Calculated properties

[HSE06 hybrid DFT] molybdenite (molybdenum(IV) sulfide) (space group P63/mmc, #194), Nb_Mo–V_Mo pair: binding energy (positive if they attract) (Nb_Mo(-1) + v_Mo(0) + h⁺ → Nb_Mo–v_Mo(0)) = 0.43 eV, binding energy (positive if they attract) (Nb_Mo(-1) + v_Mo(0) → Nb_Mo–v_Mo(-1)) = 0.31 eV, binding energy (positive if they attract) (Nb_Mo(-1) + v_Mo(-1) → Nb_Mo–v_Mo(-2)) = -0.20 eV
[r2SCAN with HSE06 band edges] lithium azide (space group C2/m, #12), C_N center, Wyck. 2d, x/a = 0, y/b = 0.5, z/c = 0.5 (remark: further charges may be stable): unpaired electrons (charge 0) = 1, unpaired electrons (charge -1) = 0.00
[r2SCAN meta-GGA] Zn3IrCa(110) slab (space group P4/nmm, #129), terminated by half a plane of CaZn, with IrZn2 beneath: work function = 2.69 eV
[r2SCAN with HSE06 band edges] luzonite AlGa3As4, V_As center: unpaired electrons (charge +3) = 0.00, unpaired electrons (charge +1) = 0.00, unpaired electrons (charge 0) = 1, unpaired electrons (charge -1) = 0.00, unpaired electrons (charge -3) = 0.00
[r2SCAN with HSE06 band edges] Ba3(VO)2(PO4)4 (space group P-1), F on O's site, site 2i at 0.27 0.69 0.98 (remark: further charges may be stable): zero phonon line (hole capture at charge 0) = 2.22 eV, relaxation energy (hole capture at charge 0) = 0.80 eV, mean phonon energy (hole capture at charge 0) = 100 meV, lower bound on the Huang Rhys factor (hole capture at charge 0) = 8.0, classical barrier to nonradiative capture (hole capture at charge 0) = 0.63 eV, emission peak if radiative (hole capture at charge 0) = 1.42 eV
[HSE06 hybrid DFT] moganite (silicon dioxide), S_O center, Wyckoff site 8f, x = 0.11, y = 0.16, z = 0.93: transition level above valence band (+1/0) = 1.62 eV, transition level below conduction band (+1/0) = 6.15 eV
[r2SCAN meta-GGA] tetragonal double perovskite WCdSr2O6(001) slab (space group I4/m, #87), terminated by half a plane of Sr, with O beneath, from the bulk band edges: ionization potential = 4.54 eV
[r2SCAN meta-GGA] titanium pyroarsenate (space group C2/c, #15): volume = 12.6 Å³/atom [experiment: volume 12.46 Å³/atom (298 K, diffraction)]